Simulation summary

Pb2Ru (I4/mcm), at 1.5 GPa by PBEsol (remark: without LO-TO splitting) → top optical phonon 188 cm-1
TaGaBa2O6 (P4/mmm) by SCAN+rVV10 → volume 13.1 Å³/atom
Mg2KRbAs2 (P4mm) by r2SCAN → energy of formation -0.84 eV/atom
GeC (R-3m), -1.5% biaxial strain in the (0001) plane by HSE06 → calculated band gap 1.01 eV
PtBa2H4 (I4/mmm) by HSE06 → mean distance to the nearest neighbour 2.198 Å, lattice constant a 4.097 Å, mean distance from the Ba site to its 8 nearest neighbours 2.762 Å
LiNaCs2S2 (P-4m2) by HSE06 → calculated band gap 3.56 eV
trigonal Se (P3121) by HSE06+D3(BJ) → calculated smallest direct gap 1.817 eV; vs observed: smallest direct gap = 1.95 eV (at an unstated temperature)
Rh2O3(II)-type In2O3, -0.75% uniaxial strain along [010] by r2SCAN → lowest optical phonon at the zone centre (negative if imaginary) 95.41 cm⁻¹, mean electronic relative permittivity 4.665, long-wavelength refractive index (mean over directions) 2.160; vs observed: unstrained In2O3 (Ia-3): electronic permittivity = 3.95, refractive index = 2.1
Ag2AsS3 (Imm2) by PBEsol → bulk modulus 57 GPa
PtCdH6 (R-3) by WC → elastic constant C33 91.26 GPa, elastic constant C44 9.31 GPa, Poisson's ratio (Hill average) 0.346, longitudinal speed of sound in a polycrystal 2.723 km/s, transverse speed of sound in a polycrystal 1.322 km/s, elastic Debye temperature 214.5 K
tau-MnAl (P4/mmm), +1% uniaxial strain along [100] by HSE06 (remark: doubtful; without LO-TO splitting) → top optical phonon 265 cm-1
CoIrMoW (Pmmm) by r2SCAN → density of states within about 0.2 eV of the Fermi level 0.504 states/eV per atom, mean Fermi velocity 6.291 10⁵ m/s
Al2TiSi (I4/mmm), on the lattice of ZrAl2Si by r2SCAN (remark: without LO-TO splitting) → top optical phonon 335 cm-1
In3Rh2 (P-3m1), at 16 GPa by r2SCAN → density of states within about 0.2 eV of the Fermi level 0.553 states/eV per atom
PbLi2GeS4 (I-42m) by rSCAN → calculated band gap 2.60 eV; vs observed: band gap = 2.41 eV (tetragonal)
Pd2TiHf3 (P4mm) by LDA → volume 17.5 Å³/atom